Calculated properties

Experimentally, GaTe0.5Se0.5 (alloy, monoclinic, C2/m) has a band gap of 1.8 eV (nanostructure, photoluminescence). According to PBE+D3(BJ), ordered GaTe₀.₅Se₀.₅ in #160 (P = 3 GPa) (remark: doubtful: the gap is so narrow that the bands may be crossed or inverted) has a calculated band gap of 0.05 eV. According to PET-OMat-S (machine-learned potential), LiAg₂H₆ in #150 has a volume of 9.2 Å³/atom. Experimentally, ZnO (P63mc) has a band gap of 3.37 eV (300 K). According to LDA, rock-salt ZnO in Fm-3m has a calculated smallest direct gap of 2.728 eV. At the AM05 level, SrMgTe2 in P4/mmm (remark: without LO-TO splitting) shows a highest zone-center phonon of 164 cm-1. At the r²SCAN level, PtNi₇Si₄ in #164 (P = 5 GPa) shows a volume of 10.9 Å³/atom. At the PBEsol level, Co2Pd3Si10 in I4/mmm (-1.6% biaxial strain in the (001) plane) shows a density of states within about 0.4 eV of the Fermi level of 0.280 states/eV per atom, an energy relative to the unstrained cell of 2.608 meV/atom and a mean in-plane stress, positive in tension of -1.802 GPa. According to SevenNet-0 (machine-learned potential), FeCoPdNi in #47 has a formation energy of 0.03 eV/atom. According to PBE+D3(BJ), HfTaSSe₃ in #156 has a formation energy of -1.11 eV/atom.